Computed values

Cs3CuO3 (P-1) by r²SCAN+U -> volume per atom 22.8 Å3/atom
In2Se3 (Cm) by r²SCAN+rVV10 -> volume per atom 26.0 Å3/atom [expt.: In2Se3 (R-3m): volume = 27.85 Å³/atom (diffraction)]
AlCo4Mn2Nb (No. 123) by DFT (r2SCAN) -> volume per atom 12.4 Å3/atom
ZnGaSnAs3 (C2221) by hybrid DFT (HSE06) -> volume per atom 24.6 Å3/atom
Hg2Si3O8 (No. 14) by DFT (r2SCAN) -> volume per atom 15.7 Å3/atom
Mg3SeS2 (Cc) by hybrid DFT (HSE06) -> volume per atom 23.9 Å3/atom
Ni2SrGe (No. 194) by DFT (r2SCAN) -> volume per atom 19.0 Å3/atom
Pd3Si2 (No. 63) by DFT (r2SCAN) -> volume per atom 14.7 Å3/atom
CuB4S5 (No. 12) by DFT (r2SCAN) -> volume per atom 14.9 Å3/atom
germanium diselenide (No. 88) by HSE06+D3 -> volume per atom 27.3 Å3/atom
LiNaKP7 (No. 61) by DFT (r2SCAN) -> volume per atom 24.1 Å3/atom
difluorochloronium tetrafluoroborate (No. 38) by r²SCAN+rVV10 -> volume per atom 13.3 Å3/atom [expt.: (ClF2)(BF4) (P21/c): volume = 13.72 Å³/atom (diffraction)]